MgCd2ZnTe4 [P-42m]
functional: r²SCAN
hole effective mass (harmonic mean over directions): 0.292 m₀
G_Hill: 16.30 GPa
Young's modulus (Voigt–Reuss–Hill average): 43.30 GPa
elastic constant C11: 56.20 GPa
elastic constant C12: 35.29 GPa

Ga2O3 [Pbcn]
functional: GGA-PBEsol
average volume per atom: 9.5 Å3/atom
measured: Ga2O3 (C2/m): volume = 10.44 Å³/atom (273 K, diffraction)

AuSi6F5 [Cmcm]
functional: r2SCAN+D3(BJ)
average volume per atom: 22.2 Å3/atom

LiZrPt2 [P4/mmm], on the lattice of LiNbPt2
functional: MACE-MPA-0 (machine-learned potential)
bulk modulus B0: 168 GPa